First-principles data

Calculations on hexagonal VMnCo6 (space group P-6m2) with PBEsol (remark: without LO-TO splitting) yield a highest zone-center phonon of 320 cm-1. With HLE17, we obtain for orthorhombic CrAsSe (space group Pca21) (FM configuration) a magnetic moment of 1.0 μB/atom. With HSE06@PBE, we obtain for LaZrNO2 (space group I212121) a computed band gap of 3.6 eV. In experiments on LaZrNO2 (Pnma), the band gap is 2.8 eV. Calculations on monoclinic C2H4N2S2 (space group P21/c) with HSE06+D3 yield a computed smallest direct gap of 3.224 eV and a hole mass (harmonic mean over directions) of 1.643 m_e. With r2SCAN, we obtain for trigonal Sn9Si7 (space group P3m1) (at a pressure of 4 GPa) a volume of 26 Å³/atom. With WC, we obtain for KTaO3 (space group Pm-3m) (started as Pm-3m) a computed smallest direct gap of 2.725 eV. Experiment gives KTaO3 (Pm-3m) a smallest direct gap of 4.15 eV (295 K, spectroscopic ellipsometry). With EAM (force field), we obtain for Au8Ag3 (space group C2/m) a volume of 17 Å³/atom. With MACE-MPA-0 (machine-learned potential), we obtain for tetragonal Cd2SiTe4 (space group I-42m) a bulk modulus of 20 GPa.